CoGeO3 [R-3] by HSE06 => largest sphere-integrated Co moment magnitude 2.60 μ_B; vs experiment: CoGeO3 (C2/c): ordered moment = 2.86 μB (single crystal, for Co, 3 K, single-crystal neutron diffraction)
trigonal NiGeTeO₆ [P3̄1c] by HSE06 => largest sphere-integrated Ni moment magnitude 1.77 μ_B
rhombohedral Ca₂MnWO₆ [R3] by HSE06 => largest sphere-integrated Mn moment magnitude 4.15 μ_B; vs experiment: Ca2MnWO6 (P21/c): ordered moment = 4.91 μB (for Mn, 1.9 K, neutron powder diffraction)
hexagonal Ca₅Ir₃O₁₂ [P6̄2m] by HSE06 => largest sphere-integrated Ir moment magnitude 0.79 μ_B, largest sphere-integrated O moment magnitude 0.16 μ_B
trigonal Ba₃InNb₂O₉ [P3̄m1] by HSE06 => largest sphere-integrated Nb moment magnitude 0.23 μ_B
tetragonal FeAuBr₄ [P4̄2c] by HSE06 => largest sphere-integrated Fe moment magnitude 3.91 μ_B, largest sphere-integrated Br moment magnitude 0.12 μ_B
triclinic CoTi₃Sn₂(PO₄)₆ [P1] by HSE06 => largest sphere-integrated Co moment magnitude 2.62 μ_B
cubic HfVF₆ [Fm3̄m] by HSE06 => largest sphere-integrated V moment magnitude 2.29 μ_B
triclinic CaY₂VO₆ [P1] by HSE06 => largest sphere-integrated V moment magnitude 0.78 μ_B
orthorhombic MnAl₂WO₈ [Cmmm] by HSE06 => largest sphere-integrated Mn moment magnitude 2.60 μ_B
orthorhombic CsHg₂F₈ [Immm] by HSE06 => largest sphere-integrated Hg moment magnitude 0.18 μ_B
cubic Tl₂Mn₂O₇ [Fd3̄m] by HSE06 => largest sphere-integrated Mn moment magnitude 2.71 μ_B; vs experiment: ordered moment = 2.907 μB (for Mn, neutron powder diffraction)
monoclinic GaCrF₄ [C2/c] by HSE06 => largest sphere-integrated Cr moment magnitude 2.42 μ_B
monoclinic CeMoO₄Br [Pc] by HSE06 => largest sphere-integrated Ce moment magnitude 0.95 μ_B
CuSO4 [P21/m] by HSE06 => largest sphere-integrated Cu moment magnitude 0.74 μ_B; vs experiment: CuSO4 (Pnma): ordered moment = 0.83 μB (for Cu, 4.2 K)
monoclinic LiAc₂WO₆ [P2₁/c] by HSE06 => largest sphere-integrated W moment magnitude 0.40 μ_B
orthorhombic Ba₂LaZnSe₅ [Cmc2₁] by HSE06 => largest sphere-integrated Se moment magnitude 0.32 μ_B
orthorhombic praseodymium cuprate [Cmce] by HSE06 (remark: 4f moments left out) => largest sphere-integrated Cu moment magnitude 0.69 μ_B; vs experiment: Pr2CuO4 (tetragonal): ordered moment = 0.4 μB (for Cu, average per Cu, well below Neel temperature, neutron diffraction)
monoclinic CaIrF₆·2H₂O [P2₁/c] by HSE06 => largest sphere-integrated Ir moment magnitude 0.53 μ_B
monoclinic Mn₃Cl₇F [Cm] by HSE06 => largest sphere-integrated Mn moment magnitude 4.21 μ_B, largest sphere-integrated Cl moment magnitude 0.12 μ_B, largest sphere-integrated F moment magnitude 0.11 μ_B
orthorhombic Ni₃MoO₄(TeO₃)₂ [P2₁2₁2₁] by HSE06 => largest sphere-integrated Ni moment magnitude 1.71 μ_B
monoclinic Zn₂NiPoO₆ [C2/c] by HSE06 => largest sphere-integrated Ni moment magnitude 1.70 μ_B, largest sphere-integrated O moment magnitude 0.10 μ_B
orthorhombic MgNiGeO₄ [Imma] by HSE06 => largest sphere-integrated Ni moment magnitude 1.71 μ_B
cubic ZnPaF₆ [Fm3̄m] by HSE06 => largest sphere-integrated Pa moment magnitude 0.79 μ_B